Simulation summary

r²SCAN run on Ti2TaNb3 [P3m1] finished: mass density = 8.686 g/cm³, mean nearest-neighbor separation = 2.795 Å, lattice parameter a = 4.634 Å, lattice parameter c = 5.709 Å, mean first-shell distance at the Nb site = 2.928 Å
r²SCAN run on Zr2Mg [I4/mmm] finished: mass density = 4.919 g/cm³, mean nearest-neighbor separation = 3.077 Å, lattice parameter a = 3.077 Å, lattice parameter c = 14.74 Å, mean bond length between the Mg site and its 12 nearest neighbours = 3.267 Å
PBEsol run on Rb3ICl2F6 [C2/m] finished: mass density = 2.934 g/cm³, mean nearest-neighbor separation = 2.162 Å, lattice parameter a = 7.963 Å, b-axis lattice constant = 13.77 Å, lattice parameter c = 6.386 Å, cell angle beta (conventional cell) = 113.3 degrees
r²SCAN run on KAlSnO4 [I-4] finished: mass density = 3.343 g/cm³, mean nearest-neighbor separation = 1.929 Å, lattice parameter a = 5.621 Å, lattice parameter c = 7.821 Å, mean bond length between the Sn site and its 4 nearest neighbours = 1.940 Å
r²SCAN run on HfZrO4 [P-421m] finished: mass density = 7.265 g/cm³, mean nearest-neighbor separation = 2.092 Å, lattice parameter a = 4.853 Å, lattice parameter c = 6.478 Å, mean bond length between the Zr site and its 6 nearest neighbours = 2.106 Å
r²SCAN run on Hf5Mo [Cmmm] finished: mass density = 12.98 g/cm³, mean nearest-neighbor separation = 2.870 Å, lattice parameter a = 4.920 Å, b-axis lattice constant = 15.28 Å, lattice parameter c = 3.365 Å, mean bond length between the Hf site and its 14 nearest neighbours = 3.248 Å
r²SCAN run on LiAlSe2 [R-3m] finished: mass density = 4.264 g/cm³, mean nearest-neighbor separation = 2.611 Å, lattice parameter a = 3.685 Å, lattice parameter c = 19.06 Å, mean bond length between the Li site and its 6 nearest neighbours = 2.751 Å
r²SCAN run on CaAgI2Br [C2] finished: mass density = 4.700 g/cm³, mean nearest-neighbor separation = 2.821 Å, lattice parameter a = 14.54 Å, b-axis lattice constant = 11.11 Å, lattice parameter c = 4.214 Å, cell angle beta (conventional cell) = 90.71 degrees
r²SCAN run on Ba2ZrTiO6 [Fm-3m] finished: mass density = 6.162 g/cm³, mean nearest-neighbor separation = 2.181 Å, lattice parameter a = 8.190 Å, mean interatomic distance between titanium and its 6 nearest neighbouring atoms = 1.988 Å, mean interatomic distance between zirconium and its 6 nearest neighbouring atoms = 2.108 Å
r²SCAN run on MgSn2 [R32] finished: mass density = 5.808 g/cm³, mean nearest-neighbor separation = 3.222 Å, lattice parameter a = 5.724 Å, lattice parameter c = 15.82 Å, mean bond length between the Sn site and its 12 nearest neighbours = 3.282 Å
r²SCAN run on ZrCu2In [Fm-3m] finished: mass density = 8.496 g/cm³, mean nearest-neighbor separation = 2.765 Å, lattice parameter a = 6.386 Å, mean bond length between the In site and its 8 nearest neighbours = 2.765 Å; vs experiment: a = 6.338 Å
r²SCAN run on Cd7S2Se2Te3 [R3m] finished: mass density = 5.425 g/cm³, mean nearest-neighbor separation = 2.656 Å, lattice parameter a = 4.413 Å, lattice parameter c = 75.77 Å, mean bond length between the Cd site and its 4 nearest neighbours = 2.708 Å
r²SCAN run on Hf2Pt2GaSb [I-42d] finished: mass density = 12.73 g/cm³, mean nearest-neighbor separation = 2.670 Å, lattice parameter a = 6.261 Å, lattice parameter c = 12.49 Å, mean bond length between the Ga site and its 4 nearest neighbours = 2.691 Å
r²SCAN run on Cd5SSe4 [R3m] finished: mass density = 5.372 g/cm³, mean nearest-neighbor separation = 2.621 Å, lattice parameter a = 4.300 Å, lattice parameter c = 52.70 Å, mean bond length between the Cd site and its 4 nearest neighbours = 2.634 Å
r2SCAN+D3(BJ) run on VS2 [R3m] finished: mass density = 3.668 g/cm³, mean nearest-neighbor separation = 2.351 Å, lattice parameter a = 3.169 Å, lattice parameter c = 17.96 Å, mean bond length between the S site and its 3 nearest neighbours = 2.352 Å
r²SCAN run on Sc2Co [I4/mcm] finished: mass density = 4.463 g/cm³, mean nearest-neighbor separation = 2.701 Å, lattice parameter a = 6.277 Å, lattice parameter c = 5.622 Å, mean bond length between the Sc site and its 15 nearest neighbours = 3.173 Å; vs experiment: a = 6.374, c = 5.616 Å (CuAl2 type)
r²SCAN run on CaMg5Ge2O2 [Imm2] finished: mass density = 3.543 g/cm³, mean nearest-neighbor separation = 2.268 Å, lattice parameter a = 6.026 Å, b-axis lattice constant = 8.699 Å, lattice parameter c = 6.059 Å, mean interatomic distance between calcium and its 2 nearest neighbouring atoms = 2.300 Å
HSE06 run on SrPbSe2 [P4/mmm] finished: mass density = 6.252 g/cm³, mean nearest-neighbor separation = 3.108 Å, lattice parameter a = 4.398 Å, lattice parameter c = 6.216 Å, mean bond length between the Pb site and its 6 nearest neighbours = 3.109 Å
r²SCAN run on Ta2Hf2MoP5 [P-6m2] finished: mass density = 9.812 g/cm³, mean nearest-neighbor separation = 2.534 Å, lattice parameter a = 3.372 Å, lattice parameter c = 16.67 Å, mean bond length between the Hf site and its 6 nearest neighbours = 2.631 Å
r²SCAN run on In3GaAlN5 [Cm] finished: mass density = 6.272 g/cm³, mean nearest-neighbor separation = 1.992 Å, lattice parameter a = 17.51 Å, b-axis lattice constant = 3.351 Å, lattice parameter c = 4.797 Å, cell angle beta (conventional cell) = 105.9 degrees
r²SCAN run on Mn3Pb [P63/mmc] finished: mass density = 8.491 g/cm³, mean nearest-neighbor separation = 2.861 Å, lattice parameter a = 5.999 Å, lattice parameter c = 4.669 Å, mean bond length between the Mn site and its 10 nearest neighbours = 2.898 Å
r²SCAN run on MoZrTa2Si2 [Fmm2] finished: mass density = 10.24 g/cm³, mean nearest-neighbor separation = 2.611 Å, lattice parameter a = 5.089 Å, b-axis lattice constant = 8.814 Å, lattice parameter c = 8.748 Å, mean bond length between the Mo site and its 15 nearest neighbours = 3.036 Å
r²SCAN run on LaZnAl [C2/m] finished: mass density = 5.452 g/cm³, mean nearest-neighbor separation = 2.745 Å, lattice parameter a = 11.38 Å, b-axis lattice constant = 4.274 Å, lattice parameter c = 5.823 Å, cell angle beta (conventional cell) = 95.96 degrees
r²SCAN run on ZnLa3O [Pm-3m] finished: mass density = 6.532 g/cm³, mean nearest-neighbor separation = 2.719 Å, lattice parameter a = 5.022 Å, mean bond length between the Zn site and its 12 nearest neighbours = 3.551 Å
PBEsol run on Ga3GeSe2 [Immm] finished: mass density = 6.234 g/cm³, mean nearest-neighbor separation = 2.662 Å, lattice parameter a = 3.678 Å, b-axis lattice constant = 5.384 Å, lattice parameter c = 11.83 Å, mean bond length between the Ga site and its 6 nearest neighbours = 2.696 Å
r2SCAN+rVV10 run on Ge2S3Te [P3m1] finished: mass density = 4.730 g/cm³, mean nearest-neighbor separation = 2.511 Å, lattice parameter a = 3.440 Å, lattice parameter c = 12.64 Å, mean first-shell distance at the Ge site = 2.408 Å
r²SCAN run on CdPbF6 [R-3] finished: mass density = 5.770 g/cm³, mean nearest-neighbor separation = 2.095 Å, lattice parameter a = 5.309 Å, lattice parameter c = 15.34 Å, mean bond length between the Cd site and its 6 nearest neighbours = 2.222 Å
r²SCAN run on Sc3PdGa3Ge2 [P-62m] finished: mass density = 6.317 g/cm³, mean nearest-neighbor separation = 2.653 Å, lattice parameter a = 6.669 Å, lattice parameter c = 4.065 Å, mean bond length between the Pd site and its 9 nearest neighbours = 2.661 Å
r²SCAN run on K2PtS2 [Cmc21] finished: mass density = 4.503 g/cm³, mean nearest-neighbor separation = 2.701 Å, lattice parameter a = 3.625 Å, b-axis lattice constant = 11.57 Å, lattice parameter c = 11.86 Å, mean first-shell distance at the K site = 3.294 Å
r²SCAN run on InGaBi2 [P-4m2] finished: mass density = 7.095 g/cm³, mean nearest-neighbor separation = 2.810 Å, lattice parameter a = 4.629 Å, lattice parameter c = 6.581 Å, mean bond length between the Bi site and its 4 nearest neighbours = 2.841 Å
r²SCAN run on ZrVP [I4/mmm] finished: mass density = 6.210 g/cm³, mean nearest-neighbor separation = 2.566 Å, lattice parameter a = 3.650 Å, lattice parameter c = 13.90 Å, mean bond length between the P site and its 9 nearest neighbours = 2.616 Å
r²SCAN run on IrCu2Al [F-43m] finished: mass density = 11.26 g/cm³, mean nearest-neighbor separation = 2.550 Å, lattice parameter a = 5.890 Å, mean bond length between the Ir site and its 8 nearest neighbours = 2.550 Å